First-principles data

trigonal Ge2Al2O5 (P-3m1); LDA; atomic volume: 10.7 Å³ per atom
cubic Ag2O (Pn-3m); vdW-DF-C09; atomic volume: 17.7 Å³ per atom [experimental value: volume = 17.98 Å³/atom (diffraction)]
A15 Nb3Sb, biaxial ε∥ = -1.2%, (001) plane; LDA; atomic volume: 17.3 Å³ per atom [experimental value: unstrained Nb3Sb (Pm-3n): volume = 18.24 Å³/atom (diffraction)]
LiAuWCl6 (R3); rev-vdW-DF2; atomic volume: 22.5 Å³ per atom
trigonal HgZnS2 (P3m1); PBEsol; atomic volume: 22.2 Å³ per atom
orthorhombic K2Au4CdS4 (Ibam); PET-MAD-S 1.6 (machine-learned potential); atomic volume: 25.1 Å³ per atom [experimental value: volume = 24.60 Å³/atom (diffraction)]
trigonal W2Re2S3Se5 (P3m1); PBE+D3(BJ); atomic volume: 18.5 Å³ per atom
hexagonal TlGaSSe (P-6m2); rVV10; atomic volume: 27.2 Å³ per atom
Co2PtNi2 (R3m); EAM (force field); atomic volume: 11.8 Å³ per atom
orthorhombic BaZn2 (Imma), biaxial ε∥ = -2%, (001) plane; PBE; atomic volume: 28.4 Å³ per atom
tetragonal HfZr2GeO8 (P-4m2); SevenNet-0 (machine-learned potential); atomic volume: 11.3 Å³ per atom
HfTi3O8 (Cmmm); PBEsol+U; atomic volume: 11.1 Å³ per atom
nevskite (BiSe); PBE+D3(BJ); atomic volume: 29.1 Å³ per atom [experimental value: BiSe (Fm-3m): volume = 26.87 Å³/atom (diffraction)]
cubic AgTe3 (Im-3m), +0.75% [111] uniaxial strain; LDA; atomic volume: 26.9 Å³ per atom [experimental value: unstrained AgTe3 (R3m): volume = 28.44 Å³/atom (diffraction)]
3C-SiC (F-43m), +4.5% biaxial strain in the (001) plane; GFN1-xTB (tight binding); atomic volume: 11.8 Å³ per atom [experimental value: unstrained SiC (F-43m): volume = 10.35 Å³/atom (diffraction)]
double perovskite MgGd2IrO6; PBE+U; atomic volume: 12.0 Å³ per atom
Sm-type Li, +1% [0001] uniaxial strain; r²SCAN; atomic volume: 20.5 Å³ per atom [experimental value: unstrained Li (R-3m): volume = 21.06 Å³/atom (20 K, diffraction)]
orthorhombic RuIr2NbO8 (Imm2); PBEsol; atomic volume: 10.9 Å³ per atom
cubic PbTiO3 (Pm-3m); LDA; atomic volume: 11.7 Å³ per atom [experimental value: PbTiO3 (P4mm): volume = 12.62 Å³/atom (298 K, diffraction)]
Ir2Se3 (Pbcn), +3% biaxial strain in the (001) plane; SevenNet-0 (machine-learned potential); atomic volume: 18.9 Å³ per atom
B2 AuZn (Pm-3m), at 5 GPa; PET-MAD-S 1.6 (machine-learned potential); atomic volume: 15.0 Å³ per atom [experimental value: AuZn (Pm-3m) at ambient pressure: volume = 15.58 Å³/atom (diffraction)]
rutile TiO2 (P42/mnm), -2% biaxial strain in the (001) plane; Buckingham (force field); atomic volume: 9.9 Å³ per atom [experimental value: unstrained TiO2 (P42/mnm): volume = 10.41 Å³/atom (diffraction)]
hexagonal Zr2Al3C4 (P63/mmc), +1% [11-20] uniaxial strain; MACE-MPA-0 (machine-learned potential); atomic volume: 12.1 Å³ per atom
Ag3Cu3Sn2 (Pmm2), -1.5% biaxial strain in the (001) plane; LDA; atomic volume: 15.7 Å³ per atom
trigonal MnCo6Ni5 (P3m1); PET-OMat-S (machine-learned potential); atomic volume: 10.8 Å³ per atom
monoclinic Ti2SiGe3 (Pc); MACE-MPA-0 (machine-learned potential); atomic volume: 15.5 Å³ per atom
tetragonal Ag2ClI (P4mm); MACE-MPA-0+D3(BJ) (machine-learned potential); atomic volume: 24.9 Å³ per atom
MnSb2F8 (P21/c); PBE+U; atomic volume: 17.7 Å³ per atom
monoclinic PtCoGeSi (Pm); SevenNet-l3i5 (machine-learned potential); atomic volume: 14.2 Å³ per atom
cubic SrTiO3, at 4 GPa; r²SCAN; atomic volume: 11.7 Å³ per atom [experimental value: SrTiO3 (Pm-3m) at ambient pressure: volume = 11.85 Å³/atom (diffraction)]
tetragonal MnFe2Ni (P4/mmm), -2% [001] uniaxial strain; LDA (remark: doubtful); atomic volume: 9.9 Å³ per atom
tetragonal BaZn2Sn2 (P4/nmm); PET-OMat-S (machine-learned potential); atomic volume: 26.4 Å³ per atom [experimental value: volume = 24.92 Å³/atom (diffraction)]